{"formula": "silver gold aluminum sulfide AgAuAl₂S₄", "sg": "P222₁", "case": "lattice parameters set to AgAuGa₂S₄ values", "xc": "DFT (PBEsol)", "average nearest-neighbor distance ⟨d_NN⟩ [angstrom]": 2.322, "average Al-site bond length (4 nearest neighbors) [angstrom]": 2.273}
{"formula": "BaCaZnBi₂ intermetallic", "sg": "Cmc2₁", "xc": "DFT (PBEsol)", "volume [Å³ per atom]": 32.1}
{"formula": "Nb₄Pt₂In₅ intermetallic", "sg": "P2/m", "xc": "MS0", "remark": "doubtful: it includes the strain energy of another functional's geometry", "formation energy [eV atom⁻¹]": -0.27}
{"formula": "lanthanum scandium tungsten oxide LaScWO₆", "sg": "P312", "xc": "PET-OMat-S (machine-learned potential)", "B_0 [GPa]": 128}
{"formula": "MoNiCuAl intermetallic", "sg": "P4mm", "case": "+2% (100) biaxial strain", "xc": "AM05", "calculated bandgap energy [eV]": 0.00}
{"formula": "Cu3Se2", "sg": "R32", "xc": "HSE12s", "calculated bandgap energy [eV]": 0.00}
{"formula": "PtTi", "sg": "R-3m", "xc": "DFT (r2SCAN)", "formation energy [eV atom⁻¹]": -0.61}
{"formula": "manganese silicide Mn₁₂Si₅", "sg": "R32", "xc": "DFT (r2SCAN)", "DOS near E_F (about ±0.4 eV) [states/eV per atom]": 0.696, "spin polarisation of the electronic states near the Fermi level [%]": -34.88, "highest spin moment of any atom [μ_B]": 3.490}
{"formula": "barium aluminum tin oxide BaAl₂SnO₆", "sg": "P4/mmm", "xc": "revTPSS", "volume [Å³ per atom]": 10.7}
{"formula": "Ir₃Se₂Te₄", "sg": "C2/m", "case": "+1.5% [100] uniaxial strain, lateral dimensions fixed", "xc": "DFT (r2SCAN)", "average nearest-neighbor distance ⟨d_NN⟩ [angstrom]": 2.589, "d_min(Te–first shell) [angstrom]": 2.619, "maximum first-shell bond length around tellurium [angstrom]": 2.885}
{"formula": "Au₄AgGa intermetallic", "sg": "Cmmm", "xc": "hybrid DFT (HSE06)", "calculated bandgap energy [eV]": 0.00}
{"formula": "lead beryllium zinc sulfide PbBeZn₂S₄", "sg": "P3m1", "xc": "DFT (r2SCAN)", "CBM effective mass [m_e]": 1.17}
{"formula": "Ti₄NiAg intermetallic", "sg": "P4/mmm", "case": "-2% (110) biaxial strain", "xc": "DFT (r2SCAN)", "unit-cell edge length a [angstrom]": 2.975, "length of lattice vector c [angstrom]": 10.52, "calculated density [g/cm^3]": 6.392, "average nearest-neighbor distance ⟨d_NN⟩ [angstrom]": 2.660, "d_min(Ti–first shell) [angstrom]": 2.551, "maximum first-shell bond length around titanium [angstrom]": 3.014}
{"formula": "AgCu2AsSe4", "sg": "I-42m", "xc": "DFT (r2SCAN)", "formation energy [eV atom⁻¹]": -0.17}
{"formula": "Ba₂MgN₆C₆O₆", "sg": "R3̄", "xc": "DFT (PBEsol)", "volume [Å³ per atom]": 11.2, "experiment": "volume = 11.37 Å³/atom (153 K, diffraction)"}
{"formula": "TaMoAsBi", "sg": "Imm2", "xc": "optPBE-vdW", "formation energy [eV atom⁻¹]": 0.22}
{"formula": "SiS₂", "sg": "C2/c", "xc": "DFT (r2SCAN)", "CBM effective mass [m_e]": 0.57}
{"formula": "tin selenide Sn₃Se₄", "sg": "C2/m", "xc": "DFT (r2SCAN)", "unit-cell edge length a [angstrom]": 15.50, "b [angstrom]": 4.029, "length of lattice vector c [angstrom]": 6.997, "calculated density [g/cm^3]": 5.688, "average nearest-neighbor distance ⟨d_NN⟩ [angstrom]": 2.816, "lattice parameter β (conventional cell) [°]": 116.1}
{"formula": "Ti₄FeRh intermetallic", "sg": "P4/mmm", "case": "-0.5% strain applied along the [110] axis", "xc": "WC", "DOS near E_F (about ±0.2 eV) [states/eV per atom]": 0.856}
{"formula": "LiNbIrAl intermetallic", "sg": "P4̄2m", "xc": "DFT (r2SCAN)", "volume [Å³ per atom]": 14.8}
{"formula": "Co5Ir2", "sg": "C2/m", "xc": "DFT (r2SCAN)", "DOS near E_F (about ±0.2 eV) [states/eV per atom]": 0.977, "spin polarisation of the electronic states near the Fermi level [%]": -54.70, "highest spin moment of any atom [μ_B]": 1.956}
{"formula": "In₅N₃As₂", "sg": "I4/mmm", "xc": "MS-B86bl", "spectral reflectance at 589 nm [%]": 42.89, "optical constant n at 589 nm": 3.119, "589 nm extinction coefficient": 2.209, "optical constant n at 193 nm": 1.419, "193 nm extinction coefficient": 1.933}
{"formula": "La₂Ir₃GeSi₄", "sg": "P4̄m2", "case": "P = 1.5 GPa", "xc": "DFT (PBEsol)", "DOS near E_F (about ±0.2 eV) [states/eV per atom]": 0.553}
{"formula": "molybdenum vanadium telluride Mo₂VTe₆", "sg": "C2/m", "xc": "r2SCAN+rVV10", "volume [Å³ per atom]": 26.3}